DFT results

Ba2AuN (space group R-3m) | r2SCAN | density: 7.151 g cm⁻³ | mean nearest-neighbour distance: 2.933 angstrom | cell parameter a: 4.064 angstrom | c lattice constant: 23.65 angstrom | mean distance d_avg of the 3 nearest atoms from the Ba site: 2.779 angstrom
full-Heusler HfNi2Sn (space group Fm-3m) | r2SCAN | density: 11.40 g cm⁻³ | mean nearest-neighbour distance: 2.696 angstrom | cell parameter a: 6.227 angstrom | mean distance d_avg of the 8 nearest atoms from the Hf site: 2.696 angstrom; vs experimental value: density = 11.35 g/cm³ (AlCu2Mn type, powder, X-ray density), a = 6.24 Å (diffraction)
orthorhombic HfTi₂Zr₆Ag₃ (space group Cmmm) | r2SCAN | density: 7.724 g cm⁻³ | mean nearest-neighbour distance: 3.025 angstrom | cell parameter a: 4.412 angstrom | cell length b: 13.27 angstrom | c lattice constant: 8.408 angstrom | average distance d_avg from Hf to the 12 nearest atoms: 3.090 angstrom
tetragonal Hf₄CO₃ (space group P4/mmm) | r2SCAN (remark: doubtful: two programs disagree under PBEsol) | density: 13.49 g cm⁻³
hexagonal YIrP (space group P6̄2m) | r2SCAN | density: 10.18 g cm⁻³ | mean nearest-neighbour distance: 2.616 angstrom | cell parameter a: 6.565 angstrom | c lattice constant: 4.092 angstrom | mean distance d_avg of the 12 nearest atoms from the Ir site: 2.868 angstrom
hexagonal SrMgSi₄ (space group P6/mmm) | r2SCAN | density: 3.174 g cm⁻³ | mean nearest-neighbour distance: 2.667 angstrom | cell parameter a: 4.491 angstrom | c lattice constant: 6.717 angstrom | mean distance d_avg of the 10 nearest atoms from the Si site: 2.890 angstrom
tetragonal Mg₄Nb₂Pd₃Au₃ (space group I4/mmm) | r2SCAN | density: 9.991 g cm⁻³ | mean nearest-neighbour distance: 2.810 angstrom | cell parameter a: 4.140 angstrom | c lattice constant: 23.14 angstrom | average distance d_avg from Pd to the 12 nearest atoms: 2.862 angstrom | average distance d_avg from Au to the 12 nearest atoms: 2.862 angstrom
AgSbSe2S (space group Cmc21) | r2SCAN | density: 5.706 g cm⁻³ | mean nearest-neighbour distance: 2.515 angstrom | cell parameter a: 3.993 angstrom | cell length b: 14.13 angstrom | c lattice constant: 8.658 angstrom | mean nearest-neighbour (NN) separation for selenium: 2.458 angstrom
tetragonal Ti₂FeH₂ (space group I4/mmm) | r2SCAN | density: 5.450 g cm⁻³ | mean nearest-neighbour distance: 2.045 angstrom | cell parameter a: 2.911 angstrom | c lattice constant: 11.04 angstrom | mean distance d_avg of the 8 nearest atoms from the Fe site: 2.554 angstrom
rhombohedral Na₈SF₆ (space group R3̄) | r2SCAN | density: 2.355 g cm⁻³ | mean nearest-neighbour distance: 2.233 angstrom | cell parameter a: 9.581 angstrom | c lattice constant: 8.779 angstrom | Na-site bond distance averaged over the first neighbor shell: 2.201 angstrom
monoclinic InAlB₂P₄ (space group Pm) | r2SCAN | density: 3.482 g cm⁻³ | mean nearest-neighbour distance: 2.104 angstrom | cell parameter a: 6.226 angstrom | cell length b: 3.596 angstrom | c lattice constant: 6.458 angstrom | β angle of the conventional unit cell: 108.7 deg
tetragonal ordered W₀.₅Mo₂.₅Pt (space group P4̄m2) | r2SCAN | density: 14.10 g cm⁻³ | mean nearest-neighbour distance: 2.562 angstrom | cell parameter a: 4.978 angstrom | c lattice constant: 5.010 angstrom | mean distance d_avg of the 14 nearest atoms from the W site: 2.897 angstrom
monoclinic RbK₂TlI₄ (space group P2/m) | r2SCAN | density: 3.958 g cm⁻³ | mean nearest-neighbour distance: 3.552 angstrom | cell parameter a: 8.760 angstrom | cell length b: 5.058 angstrom | c lattice constant: 8.789 angstrom | β angle of the conventional unit cell: 109.4 deg
W2Al (space group I4/mcm) | PBEsol | density: 14.45 g cm⁻³ | mean nearest-neighbour distance: 2.561 angstrom | cell parameter a: 6.046 angstrom | c lattice constant: 4.962 angstrom | mean distance d_avg of the 10 nearest atoms from the Al site: 2.577 angstrom
hexagonal ordered Ba₀.₅Ca₀.₅Se (space group P6₃/mmc) | r2SCAN | density: 4.507 g cm⁻³ | mean nearest-neighbour distance: 3.081 angstrom | cell parameter a: 4.383 angstrom | c lattice constant: 14.85 angstrom | mean distance d_avg of the 6 nearest atoms from the Se site: 3.143 angstrom
tetragonal BaAuNiAs₂ (space group I4̄m2) | r2SCAN | density: 8.218 g cm⁻³ | mean nearest-neighbour distance: 2.708 angstrom | cell parameter a: 4.301 angstrom | c lattice constant: 11.86 angstrom | mean distance d_avg of the 4 nearest atoms from the Au site: 2.520 angstrom
cubic MnSnF₆ (space group Fm3̄m) | HSE06 (remark: not the ground state) | density: 3.519 g cm⁻³ | mean nearest-neighbour distance: 1.986 angstrom | cell parameter a: 8.158 angstrom | mean distance d_avg of the 6 nearest atoms from the Sn site: 1.968 angstrom; vs experimental value: MnSnF6 (LiSbF6 type, R-3): density = 3.99 g/cm³ (from X-ray cell)
rhombohedral PbSc₂GeO₆ (space group R3) | r2SCAN | density: 6.288 g cm⁻³ | mean nearest-neighbour distance: 1.996 angstrom | cell parameter a: 5.390 angstrom | c lattice constant: 14.66 angstrom | mean distance d_avg of the 6 nearest atoms from the Ge site: 1.928 angstrom
reidite (zirconium silicate) (space group I4₁/a) | PBEsol | density: 5.181 g cm⁻³ | mean nearest-neighbour distance: 1.740 angstrom | cell parameter a: 4.739 angstrom | c lattice constant: 10.46 angstrom | average distance d_avg from Si to the 4 nearest atoms: 1.660 angstrom; vs experimental value: density = 5.16 g/cm³ (reidite, scheelite type), a = 4.734 Å (scheelite)
cubic Mo₆GaSb (space group Pm3̄) | r2SCAN | density: 10.09 g cm⁻³ | mean nearest-neighbour distance: 2.541 angstrom | cell parameter a: 5.017 angstrom | mean distance d_avg of the 14 nearest atoms from the Mo site: 2.915 angstrom
Ca2SbI (space group R-3m) | r2SCAN | density: 3.894 g cm⁻³ | mean nearest-neighbour distance: 3.189 angstrom | cell parameter a: 4.634 angstrom | c lattice constant: 22.62 angstrom | mean distance d_avg of the 6 nearest atoms from the Ca site: 3.284 angstrom
tetragonal ordered InP₀.₄Sb₀.₆ (space group I4̄m2) | r2SCAN | density: 5.331 g cm⁻³ | mean nearest-neighbour distance: 2.693 angstrom | cell parameter a: 4.453 angstrom | c lattice constant: 31.45 angstrom | mean distance d_avg of the 4 nearest atoms from the In site: 2.729 angstrom
cubic Cu₃Te (space group Pm3̄m) | PBEsol | density: 9.062 g cm⁻³ | mean nearest-neighbour distance: 2.742 angstrom | cell parameter a: 3.878 angstrom | mean distance d_avg of the 12 nearest atoms from the Cu site: 2.742 angstrom
LaCu4In (space group F-43m), +1% biaxial strain in the (001) plane | r2SCAN | density: 8.381 g cm⁻³ | mean nearest-neighbour distance: 2.717 angstrom | minimum first-shell coordination distance d_min of La: 3.049 angstrom | distance from lanthanum to the furthest atom in its first coordination sphere: 3.197 angstrom | relative change in the (001) interplanar spacing: -1.117 %
triclinic CdHgZn₂Se₃Te (space group P1) | HSE06 | density: 6.122 g cm⁻³ | mean nearest-neighbour distance: 2.547 angstrom | cell parameter a: 6.049 angstrom | cell length b: 6.058 angstrom | c lattice constant: 7.336 angstrom | average distance d_avg from Cd to the 4 nearest atoms: 2.700 angstrom
hexagonal cesium dichlorobromide (CsBrCl₂) (space group P6₃/mmc) | r2SCAN | density: 2.296 g cm⁻³ | mean nearest-neighbour distance: 2.690 angstrom | cell parameter a: 5.758 angstrom | c lattice constant: 14.29 angstrom | mean distance d_avg of the 6 nearest atoms from the Cs site: 3.521 angstrom
rhombohedral ordered Sr₁.₇₅Ca₀.₂₅N (space group R3m) | r2SCAN | density: 3.381 g cm⁻³ | mean nearest-neighbour distance: 2.540 angstrom | cell parameter a: 7.607 angstrom | c lattice constant: 20.86 angstrom | mean distance d_avg of the 6 nearest atoms from the N site: 2.578 angstrom
tetragonal iron mononitride (FeN) (space group I4/mmm) | PBEsol | density: 7.216 g cm⁻³ | mean nearest-neighbour distance: 2.001 angstrom | cell parameter a: 2.834 angstrom | c lattice constant: 4.003 angstrom | mean distance d_avg of the 6 nearest atoms from the Fe site: 2.003 angstrom
monoclinic Mg₂SiTeSe₃ (space group Cm) | r2SCAN | density: 3.619 g cm⁻³ | mean nearest-neighbour distance: 2.400 angstrom | cell parameter a: 8.830 angstrom | cell length b: 8.990 angstrom | c lattice constant: 6.634 angstrom | β angle of the conventional unit cell: 129.8 deg
tetragonal WCuPtNi (space group I4̄m2) | r2SCAN | density: 15.79 g cm⁻³ | mean nearest-neighbour distance: 2.594 angstrom | cell parameter a: 3.669 angstrom | c lattice constant: 7.835 angstrom | mean distance d_avg of the 12 nearest atoms from the Cu site: 2.654 angstrom
orthorhombic MgCd₂Zn₃Se₆ (space group Pmm2) | r2SCAN | density: 5.038 g cm⁻³ | mean nearest-neighbour distance: 2.514 angstrom | cell parameter a: 4.130 angstrom | cell length b: 4.133 angstrom | c lattice constant: 17.75 angstrom | mean distance d_avg of the 4 nearest atoms from the Se site: 2.543 angstrom
orthorhombic AgInC₄P₂N₂ (space group Cmm2) | PBEsol | density: 2.013 g cm⁻³ | mean nearest-neighbour distance: 1.513 angstrom | cell parameter a: 8.817 angstrom | cell length b: 10.14 angstrom | c lattice constant: 6.656 angstrom | mean distance d_avg of the 4 nearest atoms from the In site: 2.149 angstrom